- double perovskite La<sub>2</sub>ZnPtO<sub>6</sub>: r²SCAN highest mode slope 6.5 cm-1/GPa, highest mode Gruneisen parameter 1.67, least Gruneisen parameter of modes from 50 cm-1 -0.95, bulk modulus 164 GPa
- monoclinic ordered Sc<sub>0.25</sub>Ga<sub>0.75</sub>N [Cm]: r²SCAN highest mode slope 4.2 cm-1/GPa, highest mode Gruneisen parameter 1.07, least Gruneisen parameter of modes from 50 cm-1 -0.4, bulk modulus 178 GPa
- B2 ScRh [Pm-3m]: r²SCAN highest mode slope 2.8 cm-1/GPa, highest mode Gruneisen parameter 2.12, least Gruneisen parameter of modes from 50 cm-1 2.12, bulk modulus 150 GPa
- tetragonal Sr<sub>2</sub>ScCrAsO<sub>3</sub> [P4/nmm]: r²SCAN highest mode slope 4.5 cm-1/GPa, highest mode Gruneisen parameter 0.60, least Gruneisen parameter of modes from 50 cm-1 0.27, bulk modulus 87 GPa
- hexagonal SrCu [P6<sub>3</sub>/mmc]: r²SCAN+rVV10 highest mode slope 11.3 cm-1/GPa, highest mode Gruneisen parameter 1.58, least Gruneisen parameter of modes from 50 cm-1 0.1, bulk modulus 25 GPa
- BaSe2S [P-421m]: r²SCAN+rVV10 highest mode slope 2.1 cm-1/GPa, highest mode Gruneisen parameter 0.22, least Gruneisen parameter of modes from 50 cm-1 0.1, bulk modulus 37 GPa
- beta-FeB [Pnma]: r²SCAN (remark: In frozen waves, with the same functional and other k-points, the mode nearest to the one at 517 cm⁻¹ lies at 538, so that frequency is doubtful) highest mode slope 2.9 cm-1/GPa, highest mode Gruneisen parameter 0.84, least Gruneisen parameter of modes from 50 cm-1 0.84, bulk modulus 236 GPa; vs experiment: bulk modulus 248 GPa (powder, X-ray diffraction in a diamond anvil cell to 24 GPa)
- monoclinic ferrous pyrophosphate [P2<sub>1</sub>/c]: r²SCAN+U highest mode slope 4.4 cm-1/GPa, highest mode Gruneisen parameter 0.35, least Gruneisen parameter of modes from 50 cm-1 -1.3, bulk modulus 94 GPa
- cubic CeMgNi<sub>4</sub> [F-43m]: r²SCAN highest mode slope 5.3 cm-1/GPa, highest mode Gruneisen parameter 2.36, least Gruneisen parameter of modes from 50 cm-1 0.2, bulk modulus 137 GPa
- rhombohedral hafnium disulfide [R-3m]: r²SCAN+rVV10 highest mode slope 6.5 cm-1/GPa, highest mode Gruneisen parameter 0.56, least Gruneisen parameter of modes from 50 cm-1 0.14, bulk modulus 29 GPa; vs experiment: HfS2 (P-3m1): bulk modulus 31.9 GPa
- α-barium diphosphate: r²SCAN highest mode slope 5.5 cm-1/GPa, highest mode Gruneisen parameter 0.28, least Gruneisen parameter of modes from 50 cm-1 -0.3, bulk modulus 59 GPa
- rhombohedral Ba<sub>4</sub>HfO<sub>6</sub> [R-3c]: r²SCAN highest mode slope 4.8 cm-1/GPa, highest mode Gruneisen parameter 0.68, least Gruneisen parameter of modes from 50 cm-1 0.6, bulk modulus 83 GPa